First-principles data

Compound & Symmetry & Case & Theory & Remark & Average volume per atom [Å3/atom] & lab value \\
\hline
TiMoRh3Co3 & P4mm & +0.8% biaxial strain in the (001) plane & PET-OMat-S (machine-learned potential) & - & 13.0 & - \\
WPdGe & P-62m & - & rSCAN & - & 15.0 & - \\
ordered Mg0.375Zn0.625Te & Pm & - & PBE & - & 32.9 & - \\
ordered Cd0.25Zn0.75O & P3m1 & - & MACE-MPA-0 (machine-learned potential) & - & 13.5 & - \\
alpha-BiFeO3 & - & +3% uniaxial strain along [0001] & PBEsol & not the ground state; doubtful & 11.7 & unstrained BiFeO3 (R3c): volume = 12.46 Å³/atom (298 K, diffraction) \\
Ta4VCN4 & Cm & +3% uniaxial strain along [001] & r2SCAN & - & 10.7 & - \\
Sc7Cl10 & C2/m & -1.5% biaxial strain in the (001) plane & PBEsol & - & 23.1 & unstrained Sc7Cl10 (C2/m): volume = 23.71 Å³/atom (diffraction) \\
ordered Hf0.375Zr0.625N & P-6m2 & P-6m2 order with 12% unlike pairs & LDA & - & 11.4 & - \\
Ti2MoN3 & I4/mmm & at 4 GPa & PBEsol & - & 9.4 & - \\
La2ScAlO6 & P4/mmm & - & PBEsol & - & 11.9 & - \\
Au2ZnSnO4 & P-3m1 & - & PBEsol & - & 13.9 & - \\
Li2ScYS4 & C2/m & - & MACE-MPA-0 (machine-learned potential) & - & 19.3 & - \\
ordered Sn0.25Si0.75 & P-4m2 & - & PBEsol & - & 23.2 & - \\
GaAlP2 & P-4m2 & -0.8% biaxial strain in the (100) plane & GFN1-xTB (tight binding) & - & 21.7 & - \\
K2Ge2Cl3Br3 & P-4m2 & - & LDA & - & 28.4 & - \\
GaAl2As3 & P3m1 & - & PBEsol & - & 22.9 & - \\
ordered ZnS0.5Te0.5 & P3m1 & P3m1 order with 25% unlike pairs & PET-MAD-S 1.6 (machine-learned potential) & - & 23.9 & - \\
Li2SrTaNbSe7 & Cmmm & - & MACE-MPA-0 (machine-learned potential) & - & 23.2 & - \\
AlB3N4 & R3m & at 1 GPa & rVV10 & - & 9.6 & - \\
1T-CoTe2 & - & - & LDA & - & 21.2 & CoTe2 (Pnnm): volume = 21.60 Å³/atom (diffraction) \\
CaInAs & P6_3/mmc & - & LDA & - & 23.8 & - \\
CsCuO2 & Cmcm & -0.75% biaxial strain in the (001) plane & PBEsol & - & 21.2 & unstrained CsCuO2 (Cmcm): volume = 21.59 Å³/atom (diffraction) \\
GaP & R-3m & - & LDA & - & 19.8 & GaP (F-43m): volume = 20.24 Å³/atom (diffraction) \\
YSc2InN4 & I4/mmm & - & r2SCAN & - & 12.6 & - \\